{"formula": "TiRh₂Al₅", "sg": "Cm", "case": "under uniaxial strain of -0.8% in the [001] direction", "xc": "PET-MAD-S 1.6 (machine-learned potential)", "volume [Å³/atom]": 15.0}
{"formula": "FeIr6Cu", "sg": "P4/mmm", "case": "-2.4% uniaxial strain along [110]", "xc": "r2SCAN meta-GGA", "volume [Å³/atom]": 13.6}
{"formula": "LaCrO₃", "sg": "R3̄c", "case": "-1.5% equibiaxial strain in (101̄0)", "xc": "CHGNet 0.3.0 (machine-learned potential)", "volume [Å³/atom]": 12.1, "experiment": "unstrained LaCrO3 (R-3c): volume 11.79 Å³/atom (diffraction)"}
{"formula": "Cd3Mg2Te5", "sg": "R3m", "case": "+0.8% biaxial strain in the (0001) plane", "xc": "r2SCAN meta-GGA", "volume [Å³/atom]": 35.0}